Computed values

tetragonal Ba4Hf3O10 (barium hafnium oxide) (I4/mmm, #139)
functional: r²SCAN
remark: with a line 76% as strong at 146 cm⁻¹
wavenumber of the most intense Raman band in the 120–400 cm⁻¹ region: 195 cm⁻¹

K2Cd3Te4 (Pnma)
functional: r²SCAN+rVV10
formation energy per atom: -0.80 eV per atom

cubic BiPtSe (bismuth platinum selenide) (P2_13, #198)
functional: r²SCAN+rVV10
mass per unit volume: 11.83 g cm⁻³
E_compound − E_competing phases: -32 meV atom⁻¹
cohesive energy: 4.18 eV per atom
electronic DOS g(EF): 0.46 per eV per atom

triclinic BaCa2Si3O9 (P-1, #2)
functional: r²SCAN+rVV10
cell volume per atom: 13.1 Å³ per atom
experiment: volume 13.20 Å³/atom (diffraction)

Cu6CoO8Cl (Fm-3m)
functional: Boltzmann equation in r²SCAN+U
off-diagonal share of the phonon thermal conductivity at 300 K in an r2SCAN+U BTE calculation: 4.61 %
average frequency-normalised phonon broadening at 300 K at the r2SCAN+U level: 2.6 %

Ti3GeO8 (Immm)
functional: G0W0 from r²SCAN, before the exciton
calculated G₀W₀ quasiparticle gap (excitonic effects neglected): 3.15 eV

SrCeO3 (Pnma)
functional: GGA-PBEsol
low-frequency dielectric constant: 26.7

Mn2FeTaO6 (R3)
functional: derived from displacements and Berry phases for the dielectric response (r²SCAN+U)
average polar-mode frequency ⟨ω⟩: 238 cm⁻¹

Sc3Ti2N4 (C2/m), (201) surface
functional: r²SCAN
surface energy per unit area: 1.87 J m⁻²

monoclinic N2O4 (P21/c)
functional: BSE on r²SCAN
X-ray linear dichroism (XLD) at the oxygen K edge: 6.56 Mb
Bethe-Salpeter exciton binding energy Eb of the first O 1s absorption peak: 5.5 eV

cubic intermetallic LiRuIn2 (Fm-3m, #225)
functional: r²SCAN+rVV10
shear elastic modulus: 47 GPa
Young's modulus: 124 GPa

tetragonal AgZn2AlS4 (silver zinc aluminum sulfide) (I-42m, #121)
functional: Boltzmann equation in r²SCAN
coherence fraction κC/(κP + κC) at 300 K from r2SCAN BTE calculations: 2.32 %
max-to-min anisotropy ratio of the phonon thermal conductivity at 300 K from r²SCAN BTE calculations: 1.31
lattice contribution to the thermal conductivity along the least conducting axis at 300 K, calculated by solving the BTE with the r²SCAN functional: 3.56 W m⁻¹ K⁻¹
mean relative spectral width of the phonon modes at 300 K from Boltzmann transport theory at the r²SCAN level: 2.03 %
r²SCAN-calculated mean κph at 300 K: 4.3 W m⁻¹ K⁻¹

Ca2GeO4 (P-3m1)
functional: r²SCAN
bulk elastic modulus: 88 GPa

cubic K2LiAlF6 (Fm-3m, #225)
functional: DD-RSH-CAM
calculated band gap: 14.68 eV

trigonal intermetallic Pt2In3 (P-3m1, #164)
functional: r²SCAN
mass per unit volume: 12.13 g cm⁻³
E_compound − E_competing phases: 14 meV atom⁻¹
cohesive energy: 4.31 eV per atom
electronic DOS g(EF): 0.20 per eV per atom

orthorhombic WFeB (tungsten iron boride) (Pnma, #62), (101)-oriented surface
functional: r²SCAN
work function: 4.53 eV

orthorhombic Y3GaS6 (yttrium gallium sulfide) (Cmc2_1, #36)
functional: Boltzmann equation in r²SCAN
coherence fraction κC/(κP + κC) at 300 K from r2SCAN BTE calculations: 7.00 %
max-to-min anisotropy ratio of the phonon thermal conductivity at 300 K from r²SCAN BTE calculations: 1.48
lattice contribution to the thermal conductivity along the least conducting axis at 300 K, calculated by solving the BTE with the r²SCAN functional: 2.72 W m⁻¹ K⁻¹
mean relative spectral width of the phonon modes at 300 K from Boltzmann transport theory at the r²SCAN level: 1.50 %
mean κ_lat at T = 300 K obtained by solving the phonon Boltzmann equation with r2SCAN force constants: 3.49 W m⁻¹ K⁻¹

orthorhombic Hf3CuO (hafnium copper oxide) (Cmcm, #63)
functional: r²SCAN
magnetization M: 0.00 Bohr magnetons per atom

tetragonal CsAcNb2O7 (cesium actinium niobium oxide) (P4/mmm, #123)
functional: HSE
calculated smallest direct gap: 3.37 eV
mass per unit volume: 6.21 g cm⁻³
E_compound − E_competing phases: -3 meV atom⁻¹

trigonal zirconium ditelluride (P-3m1, #164)
functional: vdW-DF-cx
cell volume per atom: 28.9 Å³ per atom

Sr3Sn2O7 (Cmc21)
functional: HSE
cell volume per atom: 14.2 Å³ per atom
experiment: Sr3Sn2O7 (Cmcm): volume 14.12 Å³/atom (diffraction)

orthorhombic potassium tetrafluoroberyllate (Pnma, #62)
functional: HSE
calculated band gap: 9.62 eV

monoclinic Sr4GeI4 (C2/m, #12)
functional: r²SCAN+rVV10
κph,a (300 K, r2SCAN BTE): 0.76 W m⁻¹ K⁻¹
lattice contribution to the thermal conductivity along b at 300 K (Boltzmann transport, r2SCAN meta-GGA): 1.57 W m⁻¹ K⁻¹
lattice thermal conductivity along [001] at 300 K obtained by solving the BTE with r2SCAN force constants: 1.10 W m⁻¹ K⁻¹
thermal-conductivity-weighted median phonon mean free path at 300 K from r2SCAN BTE calculations: 23.5 nm
isotropic average of the lattice thermal conductivity tensor at 300 K without isotopic disorder (phonon Boltzmann equation, r2SCAN meta-GGA): 1.21 W m⁻¹ K⁻¹
four-phonon contribution to the total scattering rate of heat-carrying phonons at 300 K (BTE, r2SCAN): 9.9 %

Th5Cu6 (Cmmm)
functional: r²SCAN
cell volume per atom: 21.8 Å³ per atom

orthorhombic ZnBe2Te3 (zinc beryllium telluride) (Imm2, #44), temperature: 300
functional: r²SCAN
phonon thermal conductivity κph in the direction where it is highest, from the Boltzmann equation with r2SCAN at 300 K: 23.85 W m⁻¹ K⁻¹
isotropic average of the lattice thermal conductivity tensor at 300 K without isotopic disorder (phonon Boltzmann equation, r2SCAN meta-GGA): 22.42 W m⁻¹ K⁻¹
four-phonon contribution to the total scattering rate of heat-carrying phonons at 300 K (BTE, r2SCAN): 8.0 %
thermal-conductivity-weighted median phonon mean free path at 300 K from r2SCAN BTE calculations: 146.4 nm
κph,a (300 K, r2SCAN BTE): 23.85 W m⁻¹ K⁻¹
lattice contribution to the thermal conductivity along b at 300 K (Boltzmann transport, r2SCAN meta-GGA): 18.08 W m⁻¹ K⁻¹

zinc-blende gallium arsenide
functional: r²SCAN
phonon thermal conductivity κph in the direction where it is highest, from the Boltzmann equation with r2SCAN at 300 K: 44.30 W m⁻¹ K⁻¹

rhombohedral ZrSnO3 (zirconium tin oxide) (R-3, #148), temperature: 300
functional: Boltzmann equation in the hybrid HSE06+D3
direction-averaged lattice thermal conductivity κ_lat at 300 K from the HSE06 phonon BTE: 10.81 W m⁻¹ K⁻¹
mean ratio of phonon linewidth to phonon frequency at 300 K from the Boltzmann equation with HSE06 force constants: 2.13 %
proportion of lattice thermal conductivity due to interband phonon tunnelling at 300 K (Boltzmann transport, HSE06): 1.94 %

orthorhombic Sr5Sn2P6 (strontium tin phosphide) (Pbam, #55)
functional: G0W0 from r²SCAN (with r²SCAN's spin-orbit coupling added)
calculated minimum direct band gap (G0W0+SOC): 1.29 eV
lowest direct bandgap relative to the fundamental bandgap (one-shot GW with spin-orbit interaction): 0.03 eV

orthorhombic Ni6SiAs (Cmcm, #63)
functional: r²SCAN
formation energy per atom: -0.28 eV per atom

monoclinic CaLaMgTaO6 (P2_1, #4), (111)-oriented surface
functional: r²SCAN
surface energy per unit area: 1.33 J m⁻²

orthorhombic potassium oxalate (Pbam, #55)
functional: HSE
calculated band gap: 4.38 eV

YAl2Si2 (P-3m1)
functional: r²SCAN
cell volume per atom: 20.0 Å³ per atom
experiment: volume 20.06 Å³/atom (diffraction)